Computed values

formula; symmetry; case; experimental value; functional; remark; result
NbW3S7Se; P3m1; at 1 GPa; -; optB88-vdW; -; calculated band gap 0.00 eV
SrNiSb2O6; R3; on the lattice of SrPdSb2O6; -; PBEsol; -; calculated band gap 0.39 eV
monoclinic Cu2GeS3; -; -2% biaxial strain in the (100) plane; unstrained Cu2GeS3 (Cc): band gap 1.65 eV (powder, 295 K, quantum-efficiency edge); MS1; -; calculated Eg (direct) 0.623 eV
Mg6SiGe3; Immm; -; -; SevenNet-l3i5 (machine-learned potential); -; V/N 19.9 Å3/atom
Zr2RuPt3Si4; P-4m2; at 20 GPa; -; WC; -; density of states N(E) averaged over approximately EF ± 0.2 eV 0.327 states/eV per atom
Sr2BiPO6; Cmc21; -; -; HSE06; -; "volumetric mass density 5.269 g/cm^3; mean nearest-neighbour (NN) spacing 1.916 angstrom; unit-cell parameter a 9.311 angstrom; lattice parameter b 12.31 angstrom; c-axis length 5.623 angstrom; average distance from the Sr site to its 7 nearest neighbors 2.619 angstrom"
Mg5HgS4Te2; P3m1; -; -; HSE06; -; calculated Eg (direct) 1.332 eV
MgNiPI; Pmm2; -; -; MACE-MPA-0 (machine-learned potential); without LO-TO splitting; top zone-centre optical mode 310 cm^-1
As4Te2S; R-3m; -; -; rVV10; -; bulk modulus B0 41 GPa
fergusonite YNbO4; C2/c; -; a = 7.645, b = 10.999, c = 5.317 Å (structure refinement by Weitzel & Schröcke, on the paper's own axes), density 5.52 g/cm³; HSE06; -; "unit-cell parameter a 7.035 angstrom; lattice parameter b 10.97 angstrom; c-axis length 5.067 angstrom; volumetric mass density 5.573 g/cm^3; mean nearest-neighbour (NN) spacing 1.943 angstrom; lattice angle β of the conventional cell 131.5 °"
HfZr3Ni2Ge2Si2; Cm; at 2.5 GPa; -; PBEsol; -; V/N 15.7 Å3/atom
Ag5Pd3Al; Imm2; +1.2% biaxial strain in the (010) plane; -; r²SCAN; -; "distance from Al to its farthest first-shell neighbor 2.919 angstrom; relative change in the (010) interplanar spacing -1.344 %"